Simulation summary

LDA predicts that rock-salt NaH has a volume of 12.9 Å^3/atom. In the lab, it shows a volume of 14.53 Å³/atom (diffraction).

HSE06+D3 gives Gd(NO3)(OH)2 (space group #4) (remark: in its own antiferromagnetic order) a magnetic moment of 0.00 Bohr magnetons per atom.